Calculated properties

According to GGA-PBEsol, ZnFe₂Si [P4/mmm] has a net spin moment of 0.34 Bohr magnetons per atom.
According to HSE, Fe₂Ca₃O₆ [R3̄c] has a net spin moment of 0.55 Bohr magnetons per atom.
According to WC, MnNi6In [P4/mmm] has a net spin moment of 0.57 Bohr magnetons per atom.
According to r²SCAN, VCo [Pm-3m] has a net spin moment of 0.98 Bohr magnetons per atom.
According to WC, Co₃Mn [R3̄m] has a net spin moment of 1.81 Bohr magnetons per atom. In the lab, Co0.75Mn0.25 (alloy, Fm-3m) shows a saturation moment per atom of 0.5 μB (magnetisation).
At the GGA-PBEsol level, SnNiNa₂O₄ [P2/m] (moments aligned in the same direction) shows a net spin moment of 0.25 Bohr magnetons per atom.
At the HSE level, RhMgCa₂O₆ [R3̄] (-3.6% biaxial strain parallel to (0001), zero out-of-plane strain) (remark: not the ground state) shows a net spin moment of 0.30 Bohr magnetons per atom.
At the GGA-PBEsol level, AlNiAsSe [R3m] (constrained to the ZnAlAsSe lattice) (remark: doubtful) shows a net spin moment of 0.04 Bohr magnetons per atom.
According to optPBE-vdW, SnNi₃Pt₄ [I4/mmm] (spin-polarized, FM) has a net spin moment of 0.22 Bohr magnetons per atom.
According to r²SCAN, CrBiSe2 [R-3m] (on the lattice of CrBiS2) has a net spin moment of 0.00 Bohr magnetons per atom.
At the GGA-PBEsol level, SnNiRe [P4̄3m] (under 20 GPa) shows a net spin moment of 0.00 Bohr magnetons per atom.
According to N12, Zr3MoSe6 [R-3] has a net spin moment of 0.10 Bohr magnetons per atom.
According to LDA, CrMnSe4 [C2/m] has a net spin moment of 0.86 Bohr magnetons per atom.
At the OFR2 level, Co₂FeSi [P4/mmm] shows a net spin moment of 1.34 Bohr magnetons per atom. As measured, Co2FeSi (Fm-3m) has a saturation moment per atom of 1.482 μB (powder, 4.2 K, SQUID magnetometry).
At the LDA level, RhCaF₆ [R3̄] shows a net spin moment of 0.12 Bohr magnetons per atom.
At the rev-vdW-DF2 level, VBiSe₄ [C2/m] (constrained to the BiTaSe₄ lattice) shows a net spin moment of 0.05 Bohr magnetons per atom.
At the optB88-vdW+SOC level, Co₅Ir [P6̄2m] shows a net spin moment of 1.24 Bohr magnetons per atom.
According to GGA-PBEsol, FeGdGe₂ [Cmcm] has a net spin moment of 1.85 Bohr magnetons per atom.
According to r²SCAN, Al₄RuNiCo₂ [Pmm2] has a net spin moment of 0.06 Bohr magnetons per atom.
At the HSE level, AlRuCrHf [F4̄3m] shows a net spin moment of 0.75 Bohr magnetons per atom.
According to OFR2, Pt₃Fe₂Mn₅ [P4/mmm] (constrained to the Mn₅Fe₂Ni₃ lattice) has a net spin moment of 1.89 Bohr magnetons per atom.
At the PBEsol+SOC level, VNbSe₄ [Pm] shows a net spin moment of 0.27 Bohr magnetons per atom.
According to r²SCAN+rVV10, C₁₄H₂₄CoN₂O₁₅P₄ [C2/c] has a net spin moment of 0.05 Bohr magnetons per atom.
According to HSE, spinel Cr₂CuTe₄ (moments aligned in the same direction) has a net spin moment of 0.80 Bohr magnetons per atom. In the lab, Cr2CuTe4 (spinel, Fd-3m) shows a saturation moment per atom of 0.704 μB (4 K).
According to AM05, FePd2Ni5 [I4/mmm] (at 1.5 GPa) has a net spin moment of 0.82 Bohr magnetons per atom.
According to GGA-PBEsol, FeCo3Ni [Pmm2] (on the lattice of IrCo3Ni) (remark: doubtful: the cells may be in different spin or electronic states, so their differences needn't come from the stated change) has a net spin moment of 0.57 Bohr magnetons per atom.
According to PBEsol+SOC, AlFe₆Ge [P6̄m2] (spin-polarized, FM) has a net spin moment of 1.55 Bohr magnetons per atom.
At the r²SCAN+rVV10 level, InPd₆V [P4/mmm] shows a net spin moment of 0.14 Bohr magnetons per atom.
At the mBJ level, MoSbF₆ [R3̄] (constrained to the MoBiF₆ lattice) shows a net spin moment of 0.38 Bohr magnetons per atom.
According to optPBE-vdW, Zr4Ir2Co [R-3m] (at 8 GPa) has a net spin moment of 0.13 Bohr magnetons per atom.
At the r²SCAN level, FeReGe [P6₃/mmc] (constrained to the MnFeGe lattice) shows a net spin moment of 0.98 Bohr magnetons per atom.
According to LDA, Sr2RuAlSe6 [Fm-3m] has a net spin moment of 0.05 Bohr magnetons per atom.